Calculated properties

According to PBE, zinc-blende GaSb (F-43m) has an E$_{form}$ of -0.16 eV per atom. When it is measured, the formation enthalpy is -41.9 kJ/mol.